## LiK2F6 (space group No. 189)
PBEsol+D3(BJ) results
remark: doubtful: it includes the strain energy of another functional's geometry
formation enthalpy: -1.6 eV/atom

## Ga2SbAs (space group No. 44)
MACE-MPA-0 (machine-learned potential) results
atomic volume: 29 Å3/atom

## Cu2InGaTe4 (space group No. 38)
DFT (PBEsol) results
atomic volume: 28 Å3/atom

## Mn3Co5 (space group Pmm2), +4.5% biaxial strain in the (001) plane, other dimensions held
DFT (r2SCAN) results
N(E) within ~0.2 eV of E_F: 0.826 states/eV per atom
near-E_F spin polarization: -44.79 %
maximum spin magnetic moment on a single atom: 3.370 Bohr magnetons

## orthorhombic inverse perovskite Ca3SiO (space group No. 62), under 3 GPa
SOGGA results
remark: doubtful
atomic volume: 19 Å3/atom
observed: Ca3SiO (Pnma) at ambient pressure: volume = 20.98 Å³/atom (diffraction)

## MnCo5Ga6 (space group No. 65)
PET-OMat-S (machine-learned potential) results
formation enthalpy: -0.2 eV/atom

## Rh3IrAl4 (space group No. 123), -2% biaxial strain parallel to (110)
TM results
computed energy gap: 0.0 eV

## Ca2ScPd4Ge3 (space group No. 115)
hybrid DFT (HSE06) results
atomic volume: 19 Å3/atom